Computed values

When the (100) surface plane of Ca₃Pd₂ [P4/mbm] (15.4 Å film) is calculated with DFT (r2SCAN), the electron work function is 3.0 eV.

When YSc₃Sb₄ [Cmmm] is calculated with SevenNet-l3i5 (machine-learned potential), the mean atomic volume is 27 A^3/atom.

We ran r2SCAN+rVV10 on Co substituting for Ru in YRuIn3 [Pm-3m] (1 in 6) (remark: doubtful: it includes the strain energy of another functional's geometry) and found that its ΔE_sub is 0.9 eV.

When Hf₃Cu₂Al₇ [C2/m] is calculated with r2SCAN+rVV10, the average DOS within approximately ±0.4 eV of the Fermi level is 0.329 states/eV per atom.

When Ti substituting for W (site 1 of 2) in W4MoC5 [P-6m2] (1 in 16) is calculated with hybrid DFT (HSE06), the ΔE_sub is 0.4 eV.

We ran DFT (PBEsol) on Sc2Cu2Zn3 [C2/m] (remark: without LO-TO splitting) and found that its highest phonon wavenumber at q = 0 (without LO–TO splitting) is 246 cm-1.

We ran DFT (r2SCAN) on SnZr₂MoS₈ [C2/m] and found that its lattice constant a is 12.16 Å, its b-axis lattice constant is 7.340 Å and its cell length c is 7.367 Å.

We ran DFT (r2SCAN) on a Ga dopant on an Al site (site 1 of 3) in Sr₄CaAl₉ [R-3m] (3.7% Ga) and found that its lattice constant a is 5.803 Å, its cell length c is 35.66 Å, its mean distance between the dopant and its 6 nearest neighbours is 2.924 Å and its relative change in mean atomic volume is -0.327 %.

We ran hybrid DFT (HSE06) on a neutral In-site vacancy (12-fold site) in Y₃NiIn₅ [P31m] (27-atom cell, from the pure elements) (remark: doubtful: it includes the strain energy of another functional's geometry) and found that its ΔE_f is 1.9 eV.

When the (100) surface plane of Hf₂RuGe₂ [P4/mbm] (12.8 Å film) is calculated with DFT (PBEsol), the γ_surf is 2.1 J/m².

We ran DFT (PBEsol) on a (110)-oriented film of MgZrAg (about 12 Å thick (on the ordered crystal's own axes)) and found that its lattice constant a is 4.660 Å, its b-axis lattice constant is 11.02 Å, its mean NN distance is 2.830 Å and its geometric thickness (center to center of the outermost atoms) is 9.715 Å.

We ran DFT (PBEsol) on a neutral O vacancy (site 1 of 8) in CaLa3Ti4O12 [Pm] (40-atom cell) and found that its average DOS within approximately ±0.4 eV of the Fermi level is 0.400 states/eV per atom.

We ran DFT (r2SCAN) on the (11-20) surface plane of KScSe₂ [R3m] (13.8 Å film) and found that its E_vac − E_CBM is 2.7 eV.

We ran PET-MAD-S 1.6 (machine-learned potential) on Sn5CdTe3Se3 [P1] and found that its Debye temperature from elastic constants is 169.1 K.

We ran HSE12 on a Ca dopant on an Y site in Mg₃Y₃PdGa₂ [P31m] (1 in 9) and found that its average DOS within approximately ±0.4 eV of the Fermi level is 0.552 states/eV per atom.

When Ba2Sr4TiO8 [I4/mmm] is calculated with rigid-ion Morse (force field), the incompressibility is 67 GPa.

When a Hf dopant on a Zr site in ZrRuRhGa [F-43m] (1 in 8) is calculated with r2SCAN+D3(BJ) (remark: doubtful: it includes the strain energy of another functional's geometry), the ΔE_sub is -0.2 eV.

When a neutral interstitial H atom in Pt₃Cu₂Al₁₀ [I4/mmm] (30-atom cell) is calculated with DFT (r2SCAN), the greatest distance moved by any host atom is 0.085 Å.

When the (100) surface plane of PrTiGe [P4/nmm] (4.0 Å film) is calculated with PBEsol+U, the electron spin polarization in an energy window around E_F is 5.08 % and the highest spin moment of any atom is 2.010 μ_B.

When In4TeS3 [Pm] is calculated with MS-B86bl, the theoretical maximum bandgap in the neighbourhood of the Fermi energy is 1.242 eV and the theoretical gap between the highest occupied and lowest unoccupied levels is 1.242 eV.

We ran hybrid DFT (HSE06) on the (110) surface plane of Rh₂NiSn [Fm-3m] (6.5 Å film) (remark: doubtful) and found that its electron work function is 4.4 eV.

We ran r2SCAN+rVV10 on MnIrSn [F-43m] and found that its mean atomic volume is 19 A^3/atom. In the lab, it shows a volume of 19.69 Å³/atom (diffraction).

We ran DFT (r2SCAN) on a neutral Mn-site vacancy in MnFe₂Ni [P-6m2] (36-atom cell) and found that its average nearest-neighbor outward relaxation at the defect site is 0.005 Å and its greatest distance moved by any host atom is 0.046 Å.

We ran DFT (r2SCAN) on a neutral In-site vacancy in HfZr₆In [P4/mmm] (32-atom cell) and found that its average nearest-neighbor outward relaxation at the defect site is 0.008 Å and its greatest distance moved by any host atom is 0.029 Å.

When the (010) surface plane of MgCoGa₂ [P2₁/c] (10.7 Å film) is calculated with HISS, the electron work function is 4.6 eV.

We ran rev-vdW-DF2 on the (001) surface plane of Hf₂Zr₂N₃ [C2/m] (10.8 Å film) and found that its average DOS within approximately ±0.2 eV of the Fermi level is 0.519 states/eV per atom.

We ran mTASK on Mn₃GeC [Pm-3m] and found that its average DOS within approximately ±0.4 eV of the Fermi level is 0.491 states/eV per atom, its electron spin polarization in an energy window around E_F is -25.39 % and its highest spin moment of any atom is 3.293 μ_B.

When Ni₂AuCuPb₄ [P2/m] is calculated with DFT (r2SCAN), the lattice constant a is 5.260 Å, the b-axis lattice constant is 4.264 Å, the cell length c is 7.386 Å, the crystallographic density D_x is 12.10 g/cm³, the mean NN distance is 2.659 Å and the mean interatomic distance between copper and its 8 nearest neighbouring atoms is 2.757 Å.

We ran DFT-LDA on the (0001) surface plane of YAgSSe [R-3m] (10.9 Å film) and found that its E_vac − E_CBM is 4.9 eV.

We ran PET-OMat-S (machine-learned potential) on a neutral Tl antisite on the P site in Pt₅TlP [P4/mmm] (28-atom cell, from the pure elements) and found that its ΔE_f is 3.4 eV.

We ran DFT (PBEsol) on a neutral interstitial H atom in cubic cupric chromite (28-atom cell) and found that its average DOS within approximately ±0.4 eV of the Fermi level is 0.478 states/eV per atom, its electron spin polarization in an energy window around E_F is 98.18 %, its total spin moment per cell is 21 μ_B and its highest spin moment of any atom is 2.358 μ_B.

We ran HSE03 on the (11-20) surface plane of GaAl₂BP₄ [P3m1] (5.5 Å film) and found that its ionisation energy is 5.4 eV.